First-principles data

| Compound | Space group | System | Theory | Theoretical band gap [eV] | experiment |
|---|---|---|---|---|---|
| PbBi | C2/m, #12 | +1% uniaxial deformation along [100], cell otherwise fixed | PBEsol | 0.0 | - |
| SiGe2N4 | P21/m, #11 | +1.5% (001) biaxial strain, out-of-plane dimension fixed | GLLB-SC | 4.3 | - |
| ordered ReS1.5Se0.5 | P-6m2, #187 | - | PBE+D3(BJ) | 0.0 | - |
| willemite-II silicon nitride | I-43d, #220 | - | r2SCAN | 4.8 | Si3N4 (amorphous): band gap = 5.0 eV (approximate value) |
| ordered Ba0.5Sr0.5TiO3 | Amm2, #38 | - | revPBE | 2.1 | Ba0.5Sr0.5TiO3 (alloy, Pm-3m): optical gap = 3.96 eV (film) |
| ordered Mg0.5Zn0.5O | Pc, #7 | - | HSE06@PBE | 3.7 | Mg0.5Zn0.5O (alloy): band gap = 4.5 eV (film, metastable solid solution) |
| ordered CuIn0.5Ga0.5O2 | P-3m1, #164 | biaxially strained by +2.4% in the (0001) plane | GW (G0W0@PBEsol) | 1.4 | - |
| ordered Ge0.75Si0.25O2 | C2/m, #12 | uniaxial strain ε = -0.8% along [100] | GLLB-SC | 4.4 | - |
| potassium palladium(II) chloride | P4/mmm, #123 | - | HSE06@PBE | 3.0 | optical gap = 1.83 eV (single crystal, 8 K, optical absorption) |
| reidite (ZrSiO4) | I41/a | - | HSE06@PBE | 6.3 | ZrSiO4 (amorphous): band gap = 6.0 eV |
| cubic caesium calcium bromide | - | - | LDA | 4.3 | - |
| B1 lithium chloride | - | biaxially strained by +2% in the (001) plane | GW (G0W0@LDA) | 9.0 | unstrained LiCl (NaCl structure, Fm-3m): band gap = 9.5 eV (approximate value) |